Computed values

Task: estimate the GGA-PBEsol result for Co2NiPt2CuAl6 (Pmm2).
Answer: unit-cell edge length a 3.103 Å, cell parameter along the b axis 4.048 Å, lattice parameter c 12.11 Å, density 8.649 g/cc and average distance from each atom to its closest neighbor 2.501 Å

Q: What does GGA-PBEsol give for As1 Nb1 Si1 (P4/nmm)?
A: The unit-cell edge length a is 3.475 Å, the lattice parameter c is 7.875 Å, the density is 6.843 g/cc and the average distance from each atom to its closest neighbor is 2.595 Å.
Experimentally, it has a = 3.491, c = 7.899 Å (diffraction).

Q: What does PBE+U give for Co1 Cr1 Cs1 F6 (C2/m)?
A: The unit-cell edge length a is 12.96 Å, the cell parameter along the b axis is 7.424 Å, the lattice parameter c is 7.453 Å and the β (conventional cell) is 124.9 °.

Task: estimate the GGA-PBE result for Ag1 W4 (Fmmm).
Answer: unit-cell edge length a 3.180 Å, cell parameter along the b axis 4.474 Å, lattice parameter c 23.12 Å, density 17.03 g/cc, average distance from each atom to its closest neighbor 2.736 Å and shortest center-to-vertex distance in the Ag coordination polyhedron 2.744 Å

Q: What does GGA-PBEsol give for bct Sn (I4/mmm) (remark: doubtful)?
A: The unit-cell edge length a is 3.935 Å and the lattice parameter c is 3.377 Å.
When it is measured, a = 3.182, c = 5.831 Å (diffraction).

Q: What does PBE+U give for Ca1 Cr2 Dy2 O7 (I4/mmm)?
A: The unit-cell edge length a is 3.861 Å and the lattice parameter c is 19.49 Å.

Task: estimate the DFT-LDA result for Ir4 Pt1 Ru1 Si6 (I-42m) (remark: doubtful).
Answer: unit-cell edge length a 5.356 Å and lattice parameter c 12.90 Å

Task: estimate the GGA-PBEsol result for chalcopyrite copper gallium diselenide (I-42d) (-0.8% biaxial strain in the (001) plane).
Answer: unit-cell edge length a 5.545 Å, lattice parameter c 11.23 Å, density 5.604 g/cc, average distance from each atom to its closest neighbor 2.397 Å, shortest center-to-vertex distance in the Se coordination polyhedron 2.382 Å and largest Se–ligand distance in the first coordination shell 2.441 Å
In the lab, unstrained CuGaSe2 (I-42d) shows a = 5.596, c = 11.004 Å (298 K, X-ray diffraction). In the lab, unstrained CuGaSe2 (chalcopyrite, I-42d) shows a density of 5.57 g/cm³ (298 K).

Q: What does DFT-LDA give for sodium thiophosphate (P-42₁c) (at 6 GPa)?
A: The unit-cell edge length a is 6.474 Å, the lattice parameter c is 6.541 Å, the density is 2.764 g/cc, the average distance from each atom to its closest neighbor is 2.273 Å, the shortest center-to-vertex distance in the Na coordination polyhedron is 2.642 Å and the largest Na–ligand distance in the first coordination shell is 2.885 Å.
As measured, Na3PS4 (cubic, I-43m) at ambient pressure has a density of 2.2 g/cm³ (approximate value). As measured, Na3PS4 (tetragonal, P-421c) at ambient pressure has a = 6.956, c = 7.088 Å (powder XRD).

Task: estimate the GGA-PBEsol result for elpasolite Cs2LiYCl6 (Fm-3m).
Answer: unit-cell edge length a 10.36 Å, density 3.435 g/cc and average distance from each atom to its closest neighbor 2.792 Å
When it is measured, a = 10.479 Å (elpasolite (cubic K2NaAlF6 type), powder X-ray diffraction) and the density is 3.31 g/cm³.

Q: What does r2SCAN meta-GGA give for HfZr3O8 (P1)?
A: The unit-cell edge length a is 5.140 Å, the cell parameter along the b axis is 5.212 Å, the lattice parameter c is 5.315 Å, the density is 6.858 g/cc and the average distance from each atom to its closest neighbor is 2.083 Å.

Task: estimate the GGA-PBEsol result for CaF2-type nickel disilicide.
Answer: unit-cell edge length a 5.390 Å, density 4.871 g/cc, average distance from each atom to its closest neighbor 2.334 Å and shortest interatomic distance involving Ni 2.334 Å
Experimentally, NiSi2 (Fm-3m) has a = 5.393 Å (CaF2 type) and a density of 4.803 g/cm³ (cubic).

Q: What does GGA-PBE give for Cd1 In2 O6 Si1 (P4/mmm) (at 4 GPa)?
A: The unit-cell edge length a is 3.907 Å, the lattice parameter c is 7.797 Å, the density is 6.505 g/cc, the average distance from each atom to its closest neighbor is 2.014 Å, the shortest center-to-vertex distance in the O coordination polyhedron is 1.662 Å and the largest O–ligand distance in the first coordination shell is 1.953 Å.

Q: What does PBE+U give for MnIO4 (Pnma)?
A: The unit-cell edge length a is 11.07 Å, the cell parameter along the b axis is 6.147 Å and the lattice parameter c is 4.896 Å.

Q: What does GGA-PBE give for LuGa3O6 (Cm)?
A: The unit-cell edge length a is 12.83 Å, the cell parameter along the b axis is 3.207 Å, the lattice parameter c is 6.027 Å, the density is 6.594 g/cc, the average distance from each atom to its closest neighbor is 1.910 Å and the β (conventional cell) is 102.8 °.

Task: estimate the DFT-LDA result for Mg1 O2 Zn1 (P-4m2) (-3% biaxial strain in the (001) plane).
Answer: unit-cell edge length a 3.120 Å, lattice parameter c 4.633 Å, density 4.481 g/cc, average distance from each atom to its closest neighbor 1.940 Å, shortest center-to-vertex distance in the Zn coordination polyhedron 1.950 Å and largest Zn–ligand distance in the first coordination shell 1.950 Å